Simulation summary

Formula	Symmetry	experiment	Theory	Atomic volume [A^3/atom]
vacancy-ordered double perovskite cesium hexaiodoplatinate(IV)	-	volume 40.73 Å³/atom (diffraction)	r²SCAN	43.0
trigonal CaNdIn2As3	P3m1	-	r²SCAN	27.3
monoclinic Ni3W7O20	C2/m	-	r²SCAN	10.7
orthorhombic Zn3Ga4Al3Ge3N13	C222_1	-	r²SCAN	11.1
hexagonal K2La3Ge3	P6_3/mcm	-	r2SCAN+rVV10	30.9
monoclinic Cd5Zn(OH)S5Cl	Cm	-	HSE06+D3	21.5
orthorhombic LiTiSiO4	Cmcm	-	HSE	10.0
monoclinic ordered Zr3Si2Se0.25S0.75	P2_1/m	-	r²SCAN	17.9
Mg2Hf3N	R3m	-	r²SCAN	19.1
tetragonal Ti2AlGeSbTe	P-4m2	-	r²SCAN	19.3
BaMgO2	P3121	-	r2SCAN+U	17.0
low quartz (silicon(IV) oxide)	-	volume 12.56 Å³/atom (diffraction)	r²SCAN	12.6
hexagonal BaScGa	P-62m	-	GGA-PBEsol	28.4
tetragonal Pd2USe4	I4_1/a	-	r²SCAN	22.5
tetragonal SrCa2Pb4S7	I4/mmm	-	r2SCAN+rVV10	25.6
tetragonal lithium nickel vanadate (LiNiVO4)	P4_122	-	r²SCAN	9.7